We ran LDA on cesium aluminate (CsAlO2) (Fd-3m) and found that its cell volume per atom is 16.4 Å³/atom. Measurements on CsAlO2 (Fd-3m) find a volume of 16.60 Å³/atom (diffraction).
We ran SevenNet-l3i5 (machine-learned potential) on ordered Ga0.4Al0.6(010) surface (C2/m) (10.3 Å thick film) and found that its E_surf is 0.53 J m⁻².
We ran r2SCAN on CdZn2S2Se(100) surface (I-4m2) (7.9 Å thick film) and found that its EA is 3.80 eV.
When the neutral point defect V(Si) (site 2 of 3) in GeSi5 (I-4m2) (30-atom host supercell) is calculated with PBE, the mean outward displacement of first-shell atoms from the defect site is -0.255 Å and the maximum atomic displacement in the host lattice is 0.340 Å.
We ran HSE06@PBE on the neutral point defect O(i) in ordered Ge0.5Si0.5O2 (P-421m) (24-atom host supercell) and found that its computed largest energy gap near the Fermi level is 5.004 eV and its computed gap between the highest occupied and lowest unoccupied levels is 5.004 eV.
We ran HSE06@PBE on CsBa2AsBr2 (Amm2) and found that its computed energy gap is 1.67 eV.
We ran PBE on a two-dimensional crystal of 1T-platinum diselenide (3-layer-thick film) (remark: doubtful) and found that its average DOS within approximately ±0.2 eV of the Fermi level is 0.175 states/eV per atom.
We ran MACE-MPA-0 (machine-learned potential) on the neutral point defect Se(i) in LGSe (LiGaSe2) (R3m) (28-atom host supercell, chemical potentials taken from the elemental phases) and found that its defect formation enthalpy ΔHf is 1.04 eV.
We ran WC on the point defect Cl(S) in Cs4SnS4 (P-43m) (substituted fraction x = 1/16) (remark: doubtful: it includes the strain energy of another functional's geometry) and found that its substitutional energy is -0.70 eV.
We ran rev-vdW-DF2 on a two-dimensional crystal of SnSb2Te4 (R-3m) (1-layer-thick film) and found that its ionisation energy is 5.08 eV.
We ran PBEsol+D3(BJ) on a two-dimensional crystal of BiSb3Te3Se3 and found that its EA is 4.49 eV.
We ran SCC-DFTB (tight binding) on face-centered cubic elemental silver(001) surface (6.2 Å thick film) and found that its average DOS within approximately ±0.2 eV of the Fermi level is 0.428 states/eV per atom.